Simulation summary

antiperovskite ZnCNi$_{3}$
functional: DFT-PBEsol
D$_{calc}$: 8.160 g cm⁻³
avg. NN distance r$_{NN}$: 2.015 angstrom
a-axis length: 3.722 angstrom
⟨d⟩ from the Zn site to its 12 NNs: 2.632 angstrom

zirconium chloride (ZrCl$_{4}$) [#13], under biaxial strain of +1.5% in the (010) plane, other dimensions fixed
functional: DFT (LDA)
calculated bandgap energy: 3.47 eV

zirconium carbide (ZrC) [#225], keeping the TaC lattice
functional: DFT-PBEsol
remark: without LO-TO splitting
highest phonon wavenumber at q = 0 (without LO–TO splitting): 575 1/cm

Cu3Au-type AuAg$_{3}$
functional: DFT-PBEsol
volume: 16.7 Å^3/atom

B$_{4}$Sb$_{2}$AsP [#111]
functional: DFT (LDA)
m$_{e}$*: 0.32 mₑ

europium copper phosphide (EuCuP) [#194]
functional: DFT-PBE
volume: 19.5 Å^3/atom

tin aluminum hafnium oxide (SnAl$_{2}$HfO$_{6}$) [#123]
functional: WC
remark: doubtful: it includes the strain energy of another functional's geometry
E$_{f}$: -2.51 eV/atom

MnGa$_{4}$ intermetallic [#229], (001) plane strained biaxially by +1.2%
functional: PET-OMat-S (machine-learned potential)
strain-induced change in total energy: 2.446 meV per atom
mean in-plane normal stress in the tension-positive convention: 1.841 GPa

magnesium lead oxide (MgPbO$_{2}$), isolated sheet, +2% in-plane biaxial strain
functional: PET-OMat-S (machine-learned potential)
strain-induced change in total energy: 9.074 meV per atom
average in-plane stress (tensile positive): 5.104 N/m

Ag$_{3}$In$_{2}$Sn intermetallic [#123]
functional: MACE-MPA-0 (machine-learned potential)
Hill shear modulus: 4.83 GPa
Young's modulus E in the Hill approximation: 14.07 GPa
elastic modulus C$_{11}$: 64.62 GPa
elastic modulus C$_{12}$: 45.83 GPa
elastic modulus C$_{13}$: 50.43 GPa
elastic modulus C$_{33}$: 63.87 GPa

NaLaSbI [#123]
functional: DFT-PBE
compression modulus: 33 GPa

zirconium tantalum niobium nitride (ZrTa$_{3}$Nb$_{4}$N$_{8}$) [#156], (0001) plane strained biaxially by -0.5%
functional: PET-MAD-S 1.6 (machine-learned potential)
volume: 10.7 Å^3/atom

CuAu-ordered GaAlN$_{2}$
functional: r2SCAN+rVV10
compression modulus: 206 GPa

palladium cobalt silicide (Pd$_{3}$Co$_{5}$Si$_{8}$) [#8], +3% [100] uniaxial strain
functional: DFT-PBE
distance from Si to its farthest first-shell neighbor: 2.696 angstrom
strain averaged over the two transverse directions: -1.030 %

gold gallium aluminum phosphide (Au$_{2}$Ga$_{3}$AlP$_{6}$) [#8]
functional: PBE+D3
average DOS within approximately ±0.4 eV of the Fermi level: 0.270 states/eV per atom

Ni$_{2}$GeSi [#4]
functional: DFT-PBEsol
average DOS within approximately ±0.2 eV of the Fermi level: 0.345 states/eV per atom

cubic K2SnCl6 [Fm-3m]
functional: SevenNet-0 (machine-learned potential)
E$_{f}$: -1.55 eV/atom
experiment: formation enthalpy -1.748 eV/atom (single crystal, 298 K)

double perovskite LiSr$_{2}$ReO$_{6}$ [#225], +3% strain along [111], no Poisson relaxation
functional: DFT (r2SCAN)
m$_{e}$*: 1.00 mₑ

calcium manganese oxide (Ca$_{2}$MnO$_{4}$) [#142]
functional: DFT (r2SCAN)
largest on-site spin moment: 2.760 Bohr magnetons
experiment: ordered moment 2.6 μB (for Mn, 1.5 K, neutron powder diffraction)

aluminum gallium sulfide (Al$_{3}$GaS$_{6}$) [#146], +1.5% [0001] uniaxial strain
functional: DFT-PBE
a-axis length: 6.091 angstrom
cell parameter along the c axis: 16.80 angstrom
D$_{calc}$: 3.167 g cm⁻³
avg. NN distance r$_{NN}$: 2.400 angstrom
d$_{min}$(S–first shell): 2.392 angstrom
distance from S to its farthest first-shell neighbor: 2.589 angstrom

calcium magnesium rubidium fluoride (CaMgRb$_{2}$F$_{6}$) [#225], -1% [001] uniaxial strain
functional: DFT-PBE
D$_{calc}$: 3.644 g cm⁻³
avg. NN distance r$_{NN}$: 2.255 angstrom
d$_{min}$(F–first shell): 2.016 angstrom
distance from F to its farthest first-shell neighbor: 2.275 angstrom
strain averaged over the two transverse directions: 0.230 %

PbSi2Ge3 [Cm], on the lattice of SnSi2Ge3
functional: DFT-PBEsol
avg. NN distance r$_{NN}$: 2.418 angstrom
⟨d⟩ from the Pb site to its 4 NNs: 2.626 angstrom

scandium barium bismuth oxide (ScBa$_{2}$BiO$_{6}$) [#123], P4/mmm atomic arrangement with 67% mixed pairs
functional: DFT (r2SCAN)
D$_{calc}$: 6.967 g cm⁻³
avg. NN distance r$_{NN}$: 2.263 angstrom
a-axis length: 5.931 angstrom
cell parameter along the c axis: 4.232 angstrom

tetragonal WSi$_{2}$
functional: DFT-PBEsol
remark: without LO-TO splitting
highest phonon wavenumber at q = 0 (without LO–TO splitting): 445 1/cm
experiment: WSi2 (I4/mmm): highest zone-centre phonon 450 cm⁻¹ (film, Raman scattering)